DFT results

| compound | space group | experiment | method | remark | result |
|---|---|---|---|---|---|
| Ce2N2Te | P-3m1 | - | PET-OMat-S (machine-learned potential) | - | elastic stiffness coefficient c44 55.55 GPa; Poisson's ratio (Voigt–Reuss–Hill average) 0.281; longitudinal wave speed cL in a polycrystal 4.620 km/s; transverse sound velocity vt of the polycrystalline aggregate 2.550 km/s; elastic Debye temperature θD 309.4 K |
| Na2PtF6 | Fm-3m | - | vdW-DF2 | - | elastic stiffness coefficient c44 15.39 GPa; Poisson's ratio (Voigt–Reuss–Hill average) 0.331; longitudinal wave speed cL in a polycrystal 3.637 km/s; transverse sound velocity vt of the polycrystalline aggregate 1.829 km/s; elastic Debye temperature θD 251.5 K |
| SrHfIrAl | F-43m | - | DFT (PBEsol) | - | elastic stiffness coefficient c44 26.98 GPa; median energy of optical transitions 2.165 eV; Poisson's ratio (Voigt–Reuss–Hill average) 0.373; longitudinal wave speed cL in a polycrystal 3.901 km/s; transverse sound velocity vt of the polycrystalline aggregate 1.753 km/s; elastic Debye temperature θD 221.7 K |
| Ta3NbW2C3 | P3m1 | - | PET-OMat-S (machine-learned potential) | - | elastic stiffness coefficient c44 103.9 GPa; Poisson's ratio (Voigt–Reuss–Hill average) 0.287; longitudinal wave speed cL in a polycrystal 5.463 km/s; transverse sound velocity vt of the polycrystalline aggregate 2.986 km/s; elastic Debye temperature θD 415.8 K |
| PdCuBiO | P4/nmm | - | MACE-MPA-0 (machine-learned potential) | - | elastic stiffness coefficient c44 8.43 GPa; Poisson's ratio (Voigt–Reuss–Hill average) 0.359; longitudinal wave speed cL in a polycrystal 3.157 km/s; transverse sound velocity vt of the polycrystalline aggregate 1.481 km/s; elastic Debye temperature θD 183.9 K |
| Mn2CrSn | F-43m | - | DFT (PBEsol) | doubtful | elastic stiffness coefficient c44 101.7 GPa; maximum spin magnetic moment on a single atom 3.081 μB; Poisson's ratio (Voigt–Reuss–Hill average) 0.357 |
| ordered Hg0.6Zn0.4Te | R3m | - | DFT (PBEsol) | - | elastic stiffness coefficient c44 14.95 GPa; Poisson's ratio (Voigt–Reuss–Hill average) 0.334; longitudinal wave speed cL in a polycrystal 3.049 km/s; transverse sound velocity vt of the polycrystalline aggregate 1.523 km/s; elastic Debye temperature θD 160.5 K |
| Au2NiSn | P4/mmm | - | MACE-MPA-0 (machine-learned potential) | - | elastic stiffness coefficient c44 12.70 GPa; Poisson's ratio (Voigt–Reuss–Hill average) 0.432; longitudinal wave speed cL in a polycrystal 3.118 km/s; transverse sound velocity vt of the polycrystalline aggregate 1.077 km/s; elastic Debye temperature θD 140.8 K |
| MgSiN2 | P3m1 | MgSiN2 (Pna21): Poisson's ratio 0.246 (powder), longitudinal speed of sound 10.33 km/s (polycrystal), transverse speed of sound 5.99 km/s (polycrystal), Debye temperature 900 K (polycrystal, from elastic constants) | PET-OMAD-S (machine-learned potential) | - | elastic stiffness coefficient c44 62.84 GPa; Poisson's ratio (Voigt–Reuss–Hill average) 0.275; longitudinal wave speed cL in a polycrystal 9.344 km/s; transverse sound velocity vt of the polycrystalline aggregate 5.205 km/s; elastic Debye temperature θD 778.5 K |
| TiNi2Pb | Fm-3m | - | DFT-LDA | - | elastic stiffness coefficient c44 50.07 GPa; Poisson's ratio (Voigt–Reuss–Hill average) 0.428 |
| Ti4GaGe | P-6m2 | - | hybrid DFT (HSE06) | - | elastic stiffness coefficient c44 83.86 GPa; Poisson's ratio (Voigt–Reuss–Hill average) 0.261; longitudinal wave speed cL in a polycrystal 6.495 km/s; transverse sound velocity vt of the polycrystalline aggregate 3.694 km/s; elastic Debye temperature θD 488.7 K |
| MgHf2Sn | P4/mmm | - | PET-MAD-S 1.6 (machine-learned potential) | - | elastic stiffness coefficient c44 69.20 GPa; Poisson's ratio (Voigt–Reuss–Hill average) 0.257; longitudinal wave speed cL in a polycrystal 4.036 km/s; transverse sound velocity vt of the polycrystalline aggregate 2.308 km/s; elastic Debye temperature θD 276.7 K |
| BiScO3 | R3c | - | DFT (PBEsol) | - | elastic stiffness coefficient c44 49.22 GPa; frequency of the highest optical mode at Γ in the computed cell 650.1 cm-1; Poisson's ratio (Voigt–Reuss–Hill average) 0.307; longitudinal wave speed cL in a polycrystal 4.896 km/s; transverse sound velocity vt of the polycrystalline aggregate 2.582 km/s; elastic Debye temperature θD 360.8 K |
| CaAuAl | P-62m | - | PET-MAD-S 1.6 (machine-learned potential) | - | elastic stiffness coefficient c44 43.73 GPa; Poisson's ratio (Voigt–Reuss–Hill average) 0.285; longitudinal wave speed cL in a polycrystal 3.952 km/s; transverse sound velocity vt of the polycrystalline aggregate 2.166 km/s; elastic Debye temperature θD 258.6 K |
| SrAu4P2 | R-3m | - | PET-MAD-S 1.6 (machine-learned potential) | - | elastic stiffness coefficient c44 14.12 GPa; Poisson's ratio (Voigt–Reuss–Hill average) 0.394; longitudinal wave speed cL in a polycrystal 2.973 km/s; transverse sound velocity vt of the polycrystalline aggregate 1.245 km/s; elastic Debye temperature θD 154.1 K |
| Cd4SnSe5 | I4/mmm | - | MACE-MPA-0 (machine-learned potential) | - | elastic stiffness coefficient c44 20.65 GPa; Poisson's ratio (Voigt–Reuss–Hill average) 0.306; longitudinal wave speed cL in a polycrystal 3.597 km/s; transverse sound velocity vt of the polycrystalline aggregate 1.901 km/s; elastic Debye temperature θD 218.2 K |
| Cd6S5Te | P3m1 | - | DFT (PBEsol) | - | elastic stiffness coefficient c44 13.28 GPa; Poisson's ratio (Voigt–Reuss–Hill average) 0.373; longitudinal wave speed cL in a polycrystal 3.889 km/s; transverse sound velocity vt of the polycrystalline aggregate 1.751 km/s; elastic Debye temperature θD 198.1 K |
| SrCo2CuO4 | P4/mmm | - | DFT (r2SCAN) | doubtful | elastic stiffness coefficient c44 20.05 GPa; frequency of the highest optical mode at Γ in the computed cell 573.1 cm-1; Poisson's ratio (Voigt–Reuss–Hill average) 0.295; longitudinal wave speed cL in a polycrystal 5.391 km/s; transverse sound velocity vt of the polycrystalline aggregate 2.905 km/s; elastic Debye temperature θD 406.5 K |
| ScCu3Ga2O6 | P-3m1 | - | PET-MAD-S 1.6 (machine-learned potential) | - | elastic stiffness coefficient c44 29.64 GPa; Poisson's ratio (Voigt–Reuss–Hill average) 0.336; longitudinal wave speed cL in a polycrystal 6.491 km/s; transverse sound velocity vt of the polycrystalline aggregate 3.224 km/s; elastic Debye temperature θD 477.1 K |
| Ti3NbC2N2 | P4mm | - | PET-OMAD-S (machine-learned potential) | - | elastic stiffness coefficient c44 132.3 GPa; Poisson's ratio (Voigt–Reuss–Hill average) 0.238; longitudinal wave speed cL in a polycrystal 8.933 km/s; transverse sound velocity vt of the polycrystalline aggregate 5.240 km/s; elastic Debye temperature θD 804.9 K |
| AgZr6Sn | P-6m2 | - | PET-OMAD-S (machine-learned potential) | - | elastic stiffness coefficient c44 34.70 GPa; Poisson's ratio (Voigt–Reuss–Hill average) 0.354; longitudinal wave speed cL in a polycrystal 4.362 km/s; transverse sound velocity vt of the polycrystalline aggregate 2.074 km/s; elastic Debye temperature θD 251.6 K |
| Lu2AuO2 | I4/mmm | - | MACE-MPA-0 (machine-learned potential) | doubtful: it relaxed to a cell whose proportions differ from the given one's by over 8% | elastic stiffness coefficient c44 6.66 GPa; Poisson's ratio (Voigt–Reuss–Hill average) 0.347; longitudinal wave speed cL in a polycrystal 3.021 km/s; transverse sound velocity vt of the polycrystalline aggregate 1.460 km/s; elastic Debye temperature θD 188.3 K |
| RuAl2 | I4/mmm | RuAl2 (orthorhombic TiSi2 type, Fddd): Debye temperature 520 K (ceramic, from elastic constants, ultrasonic pulse echo) | DFT (PBEsol) | - | elastic stiffness coefficient c44 173.9 GPa; Poisson's ratio (Voigt–Reuss–Hill average) 0.210; longitudinal wave speed cL in a polycrystal 7.477 km/s; transverse sound velocity vt of the polycrystalline aggregate 4.531 km/s; elastic Debye temperature θD 623.3 K |
| LiCdPTe4 | I-4 | - | PET-OMat-S (machine-learned potential) | - | elastic stiffness coefficient c44 3.35 GPa; Poisson's ratio (Voigt–Reuss–Hill average) 0.347; longitudinal wave speed cL in a polycrystal 2.225 km/s; transverse sound velocity vt of the polycrystalline aggregate 1.075 km/s; elastic Debye temperature θD 109.6 K |
| AgCu2Al | I-4m2 | - | EAM (force field) | - | elastic stiffness coefficient c44 48.88 GPa; Poisson's ratio (Voigt–Reuss–Hill average) 0.378 |
| Ga7As5Sb2 | I-4m2 | - | PET-OMat-S (machine-learned potential) | - | elastic stiffness coefficient c44 44.03 GPa; Poisson's ratio (Voigt–Reuss–Hill average) 0.239; empirical Vickers hardness estimate 5.208 GPa; longitudinal wave speed cL in a polycrystal 4.425 km/s; transverse sound velocity vt of the polycrystalline aggregate 2.591 km/s; elastic Debye temperature θD 290.5 K |
| ordered Cd0.4Hg0.4Zn0.2Te | R3m | - | DFT (PBEsol) | - | elastic stiffness coefficient c44 13.36 GPa; Poisson's ratio (Voigt–Reuss–Hill average) 0.342; longitudinal wave speed cL in a polycrystal 3.065 km/s; transverse sound velocity vt of the polycrystalline aggregate 1.501 km/s; elastic Debye temperature θD 156.5 K |
| La2GaTe | P4/mmm | - | HISS | - | elastic stiffness coefficient c44 18.33 GPa |
| KInCl3 | R3 | - | MACE-MPA-0 (machine-learned potential) | - | elastic stiffness coefficient c44 8.25 GPa; Poisson's ratio (Voigt–Reuss–Hill average) 0.334; longitudinal wave speed cL in a polycrystal 3.017 km/s; transverse sound velocity vt of the polycrystalline aggregate 1.507 km/s; elastic Debye temperature θD 155.9 K |
| InGa2P2As | I-4m2 | - | GFN1-xTB (tight binding) | - | elastic stiffness coefficient c44 42.26 GPa; Poisson's ratio (Voigt–Reuss–Hill average) 0.299; empirical Vickers hardness estimate 4.880 GPa; longitudinal wave speed cL in a polycrystal 4.963 km/s; transverse sound velocity vt of the polycrystalline aggregate 2.657 km/s; elastic Debye temperature θD 307.8 K |
| Ta6GeSi2 | P-62m | - | PET-OMat-S (machine-learned potential) | - | elastic stiffness coefficient c44 104.5 GPa; Poisson's ratio (Voigt–Reuss–Hill average) 0.314; longitudinal wave speed cL in a polycrystal 4.818 km/s; transverse sound velocity vt of the polycrystalline aggregate 2.509 km/s; elastic Debye temperature θD 326.8 K |
| ordered Mg0.2Zn0.8O | R3m | - | PET-OMAD-S+D3(BJ) (machine-learned potential) | - | elastic stiffness coefficient c44 32.42 GPa; Poisson's ratio (Voigt–Reuss–Hill average) 0.378; longitudinal wave speed cL in a polycrystal 6.093 km/s; transverse sound velocity vt of the polycrystalline aggregate 2.703 km/s; elastic Debye temperature θD 401.1 K |